{"compound": "magnesium mercury beryllium sulfide (Mg8Hg3BeS12)", "space_group": "P1, No. 1", "method": "r2SCANh", "volume [Å³ per atom]": 22.5}
{"compound": "LiFeTiO4", "space_group": "Imma", "method": "r2SCAN+U", "D_calc [g cm⁻³]": 3.91, "ΔE vs. competing phases [meV/atom]": 39}
{"compound": "V2IrB2", "space_group": "Pnnm", "system": "(221) surface", "method": "r2SCAN", "surface energy γ [J/m2]": 2.82}
{"compound": "Hf4GaC3", "space_group": "P63/mmc", "system": "neutral Ga vacancy", "method": "r2SCAN", "total magnetic moment change ΔM upon vacancy formation [μ_B]": 0.00}
{"compound": "CuAu4 intermetallic", "space_group": "R-3m, No. 166", "method": "r2SCAN", "bulk modulus B0 [GPa]": 153}
{"compound": "Cd3In2Se6", "space_group": "R3", "method": "HSE06", "calculated direct band gap [eV]": 1.68, "calculated band-gap energy (incl. SOC) [eV]": 1.55}
{"compound": "Zr3Tc2Al intermetallic", "space_group": "P4/mmm, No. 123", "system": "(001) slab", "method": "r2SCAN", "F adsorption energy (r2SCAN) [eV]": -2.621}
{"compound": "Ga4GeAs2Te", "space_group": "I-42m, No. 121", "system": "(103) slab", "method": "r2SCAN+rVV10", "surface energy γ [J/m2]": 0.81}
{"compound": "barium gadolinium platinum oxide (BaGd2PtO5)", "space_group": "P4/mbm, No. 127", "method": "an estimate of Ce³⁺'s light (PBEsol ΔSCF and a learned potential's force constants)", "estimated Stokes shift for trivalent cerium [eV]": 0.36, "est. emission FWHM per band (Ce³⁺ doublet, 300 K) [meV]": 259}
{"compound": "AgCu8B8C31N32", "space_group": "Cm, No. 8", "method": "HSE06", "calculated electronic band gap [eV]": 1.28}
{"compound": "Sc2GeSe4", "space_group": "Fd-3m, No. 227", "system": "(311) slab", "method": "r2SCAN+rVV10", "surface energy γ [J/m2]": 0.60}
{"compound": "platinum indium selenide (PtIn7Se20)", "space_group": "P1, No. 1", "system": "(1-10) slab", "method": "r2SCAN+rVV10", "surface energy γ [J/m2]": 0.15}
{"compound": "lead platinum oxide (Pb2PtO6)", "space_group": "P42/mnm, No. 136", "method": "r2SCAN", "volume [Å³ per atom]": 13.0}
{"compound": "gallium vanadium molybdenum oxide (GaVMoO7)", "space_group": "P-1, No. 2", "method": "r2SCAN+U", "E_f(V_O) at the surface [eV]": 3.83}
{"compound": "lanthanum bismuth sulfide (La4BiS3)", "space_group": "I4/mmm, No. 139", "method": "r2SCAN+rVV10", "modulus of elasticity in shear [GPa]": 38, "E [GPa]": 98}
{"compound": "Al3Se2S2", "space_group": "C2/m, No. 12", "method": "r2SCAN+rVV10", "calculated electronic band gap [eV]": 0.00}